First-principles data

1. Pt3Cu5 (P4mm): EAM (force field) lowest Γ-point phonon frequency excluding acoustic modes (imaginary reported as negative) 92.34 1/cm
2. Cd2Sn2STe3 (P4/mmm): r2SCAN meta-GGA DOS near E_F (about ±0.2 eV) 0.174 states/eV per atom
3. InGeS3 (P-31m): r2SCAN+D3(BJ) bulk modulus 35 GPa
4. Co2Pt2Ni3 (R-3m), -1.2% uniaxial strain along [1-100]: r2SCAN meta-GGA magnetic moment 0.96 μB/atom
5. Fe3Pt (P4/mmm): AM05 formation enthalpy -0.05 eV per atom
6. BaSrIr2Rh4In8 (P2/m): HISS+SOC calculated band gap 0.00 eV
7. Ga2AsBi (I-42d), at 4.5 GPa: WC V/N 25.2 Å3/atom
8. CaMgTl2Al (I-4m2): MACE-MPA-0 (machine-learned potential) V/N 26.8 Å3/atom
9. Pb3SnS3Te (Amm2): DFT (PBEsol) calculated band gap 0.00 eV
10. BaLaPt (P4/nmm): BLYP V/N 36.1 Å3/atom
11. Y3Co2Sn4 (P-6): r2SCAN meta-GGA V/N 21.5 Å3/atom
12. monoclinic AlNbO4 (C2/m), +1.6% uniaxial strain along [010]: r2SCAN meta-GGA length of lattice vector a 12.06 Å, lattice parameter b 3.824 Å, c lattice constant 6.461 Å, D_calc 4.300 g/cm^3, mean nearest-neighbor separation 1.860 Å, shortest bond length from Al to its first coordination sphere 1.836 Å [experiment: AlNbO4 (C2/m): a = 12.156, b = 3.735, c = 6.489 Å (X-ray powder diffraction, on the paper's own axes)]
13. AgCdPS4 (I-4): DFT (PBEsol) electron band mass 0.28 m₀
14. MgCdZn2S4 (R3m), +1.5% biaxial strain in the (0001) plane, other dimensions held: r2SCAN meta-GGA electron band mass 0.20 m₀
15. CrIr2Ni9 (P4/mmm): WC magnetic moment 0.20 μB/atom
16. Cr2Ta2C3 (C2/m): MACE-MPA-0 (machine-learned potential) (remark: without LO-TO splitting) highest-frequency Γ mode without LO–TO splitting 673 1/cm
17. TaRh (P21/m): r2SCAN meta-GGA D_calc 14.91 g/cm^3, mean nearest-neighbor separation 2.605 Å, length of lattice vector a 2.831 Å, lattice parameter b 4.582 Å, c lattice constant 4.911 Å, conventional unit cell angle β 97.03 °
18. MnOs6Ga6 (Immm): PET-OMat-S (machine-learned potential) (remark: doubtful: it relaxed to a cell whose proportions differ from the given one's by over 8%) V/N 16.1 Å3/atom
19. Zn3ScInSe6 (R3): DFT (PBEsol) electron band mass 0.18 m₀
20. Zr2SiC (P63/mmc): DFT (PBEsol) stiffness matrix element C33 287.0 GPa, stiffness matrix element C44 123.4 GPa, VRH Poisson's ratio 0.239, longitudinal wave velocity of the polycrystalline aggregate 7.149 km s⁻¹, isotropic aggregate V_S 4.184 km s⁻¹, Debye temperature from elastic constants 550.5 K
21. BaScRhO6 (P-31c): BEEF-vdW DOS near E_F (about ±0.4 eV) 0.644 states/eV per atom, maximum site-projected spin moment 0.927 μ_B
22. ZnMn2TiO6 (R3), +1.5% biaxial strain in the (0001) plane, other dimensions held: PBEsol+DMFT maximum dynamically screened moment of a d shell in the paramagnetic state 4.798 μ_B, max. instantaneous d moment 4.819 μ_B
23. Li2IrBr2Cl4 (P-1): rev-vdW-DF2 DOS near E_F (about ±0.2 eV) 0.791 states/eV per atom
24. CoTeCl (C2/m): rVV10 polycrystalline shear modulus in the Voigt-Reuss-Hill approximation 19.78 GPa, isotropic Young's modulus in the Voigt–Reuss–Hill (VRH) scheme 50.57 GPa, VRH Poisson's ratio 0.278